{"compound": "AlMg2LiTe4", "space_group": "I-42m, no. 121", "method": "hybrid DFT (HSE06)", "theoretical band-gap energy [eV]": 3.32}
{"compound": "NiAs-type barium monoxide", "expt.": "BaO (Fm-3m): band gap = 3.9 eV", "method": "an optimally tuned hybrid with spin-orbit coupling", "theoretical band-gap energy [eV]": 4.39}
{"compound": "MnN2H4", "space_group": "I-42d, no. 122", "method": "r2SCAN+rVV10", "theoretical band-gap energy [eV]": 1.26}
{"compound": "VSc2Te5", "space_group": "C2/m, no. 12", "method": "HSE06+D3", "theoretical band-gap energy [eV]": 0.00}
{"compound": "sulphur", "space_group": "R-3, no. 148", "expt.": "S (Fddd): band gap = 2.5 eV", "method": "HSE06+D3", "theoretical band-gap energy [eV]": 3.01}
{"compound": "SnCuTi2", "space_group": "I4/mcm, no. 140", "method": "DFT (r2SCAN)", "theoretical band-gap energy [eV]": 0.00}
{"compound": "GaMnPo2", "space_group": "P2_1/m, no. 11", "method": "DFT (r2SCAN)", "theoretical band-gap energy [eV]": 0.00}
{"compound": "Zn2Cu2O3", "space_group": "C2, no. 5", "method": "DFT (r2SCAN)", "theoretical band-gap energy [eV]": 0.94}
{"compound": "ZrAl2BaO6", "space_group": "P-1, no. 2", "method": "DFT (r2SCAN)", "theoretical band-gap energy [eV]": 5.58}
{"compound": "SnNiLa", "space_group": "Pnma, no. 62", "expt.": "band gap = 0 eV (a metal, no gap)", "method": "DFT (r2SCAN)", "theoretical band-gap energy [eV]": 0.00}
{"compound": "Cu2S", "space_group": "Cmc21", "expt.": "Cu2S (chalcocite, P21/c): band gap = 1.2 eV (direct)", "method": "hybrid DFT (HSE06)", "theoretical band-gap energy [eV]": 1.76}
{"compound": "Pd5Te3", "space_group": "P-43m", "method": "r2SCAN+rVV10", "theoretical band-gap energy [eV]": 0.00}